First-principles data

[r²SCAN+D3(BJ)] GaAl(100) (space group Aem2), 4.6 Å film: work function φ = 4.47 eV
[PBE] Hf4PdCd(100) (space group C2/m), 17.8 Å film: work function φ = 3.93 eV
[LDA] Sc, (111)-cut slab, about 8 Å thick: work function φ = 3.63 eV
[PBE] IrCoAl2, (110) film, about 8 Å thick: work function φ = 4.92 eV
[PBE+D3(BJ)] LiAuAsCl (space group Pmmn), (010) surface, 11.9 Å film: work function φ = 4.77 eV
[PBE] 1T-IrTe2(10-11), 8.6 Å film: work function φ = 4.85 eV [experimental value: IrTe2 (P-3m1): work function = 5.3 eV (single crystal, (001) face, 298 K, photoemission secondary-electron edge)]
[PBEsol] RuFe2Ni (space group P4/mmm), (110) surface, 4.2 Å film: work function φ = 4.55 eV
[PBE] WMoSi4 (space group P4/mmm), (110) surface, 9.1 Å film: work function φ = 4.29 eV
[LDA] ZrTi2N3(001) (space group Immm), 4.6 Å film: work function φ = 3.90 eV
[PBEsol] AgCuS2(010) (space group P21/c), 7.2 Å film: work function φ = 5.27 eV
[LDA] Hf2ZrSe5Te, neutral Zr-on-Se antisite (site 4 of 5) in a sheet, 27-atom cell (remark: doubtful): work function φ = 4.37 eV
[PBEsol] NbO2, neutral vacant oxygen site in a sheet, under +1% of biaxial strain in its plane, 36-atom cell (remark: doubtful): work function φ = 6.79 eV
[rev-vdW-DF2] FeS (space group P4/nmm), two-dimensional crystal, 2 layers (remark: doubtful): work function φ = 5.05 eV
[optB88-vdW] VIr3(100) (space group I4/mmm), 7.6 Å film: work function φ = 4.61 eV
[PBE] VSiC2 (space group P3m1), (11-20) surface, 6.2 Å film: work function φ = 4.14 eV
[LDA] TiPtSi2, (010) film, about 13 Å thick (on the ordered crystal's own axes), with Ir for the outermost Pt: work function φ = 5.01 eV